Computed values

With r2SCAN+rVV10, we obtain for La4RhTe3 (space group P2/c) a mean atomic volume of 32.7 Å3/atom.
Calculations on AcB3O6 (space group R-3c, No. 167) with r2SCAN+rVV10 yield a mean atomic volume of 12.2 Å3/atom.
With r2SCAN+rVV10, we obtain for LiBa4BiTe3 (space group Pmmn, No. 59) a mean atomic volume of 40.1 Å3/atom.
With r2SCAN+rVV10, we obtain for Hf6Ge7Se7 (space group C2/m) a mean atomic volume of 18.9 Å3/atom.
Calculations on ThZr4Ti2TcSe16 (space group C2/m, No. 12) with r2SCAN+rVV10 yield a mean atomic volume of 25.4 Å3/atom.
With r2SCAN meta-GGA, we obtain for Nd11As12Se11 (space group Pm) a mean atomic volume of 24.3 Å3/atom.
Calculations on Sn2Ir3O10 (space group Cmmm) with r2SCAN meta-GGA yield a mean atomic volume of 11.2 Å3/atom.
Calculations on FeSiN2 (space group Pna2_1, No. 33) with r2SCAN meta-GGA yield a mean atomic volume of 10.3 Å3/atom.
Calculations on CsNb16V9Cr12Si6Te2 (space group P-6m2) with r2SCAN meta-GGA yield a mean atomic volume of 16.1 Å3/atom.
Calculations on orthorhombic yttrium molybdate (space group Pbcn, No. 60) with DFT (PBEsol) yield a mean atomic volume of 20.9 Å3/atom. Experiment gives Y2Mo3O12 (P-421m) a volume of 16.54 Å³/atom (293 K, diffraction).
Calculations on K5Ir8B8 (space group I4/mmm, No. 139) with r2SCAN+rVV10 yield a mean atomic volume of 20.1 Å3/atom.
With r2SCAN meta-GGA, we obtain for ScNbC2 (space group R-3m, No. 166) a mean atomic volume of 11.8 Å3/atom.
Calculations on PdHfF8 (space group C2/c, No. 15) with r2SCAN+rVV10 yield a mean atomic volume of 12.5 Å3/atom.
Calculations on R-niobium(V) oxide (space group C2/m, No. 12) with rev-vdW-DF2 yield a mean atomic volume of 14.1 Å3/atom. Experiment gives Nb2O5 (C2/m) a volume of 14.64 Å³/atom (diffraction).
Calculations on ScSbSe3 (space group R3m, No. 160) with r2SCAN+rVV10 yield a mean atomic volume of 25.6 Å3/atom.
With r2SCAN meta-GGA, we obtain for La2Ta2O7Br2 (space group P4_2/m, No. 84) a mean atomic volume of 16.7 Å3/atom.
With r2SCAN meta-GGA, we obtain for CsTa12W14Sb4 (space group P4/mmm, No. 123) a mean atomic volume of 19.8 Å3/atom.
With r2SCAN meta-GGA, we obtain for Lu2NiAl (space group Fm-3m) a mean atomic volume of 19.9 Å3/atom.
With r2SCAN+rVV10, we obtain for Li2BiTaO6 (space group P2/c, No. 13) a mean atomic volume of 11.5 Å3/atom.
With r2SCAN meta-GGA, we obtain for AlB2-type ScZn2 a mean atomic volume of 17.1 Å3/atom.
With r2SCAN meta-GGA, we obtain for Sc2Hf3B2C4 (space group R-3m, No. 166) a mean atomic volume of 11.9 Å3/atom.
Calculations on Th2Mg3Bi3 (space group P6_3/mcm, No. 193) with r2SCAN+rVV10 yield a mean atomic volume of 29.3 Å3/atom.
Calculations on Ir7Zn4As6 (space group Im-3m, No. 229) with r2SCAN meta-GGA yield a mean atomic volume of 15.4 Å3/atom.
With r2SCAN+rVV10, we obtain for HgOS (space group R-3m, No. 166) a mean atomic volume of 21.6 Å3/atom.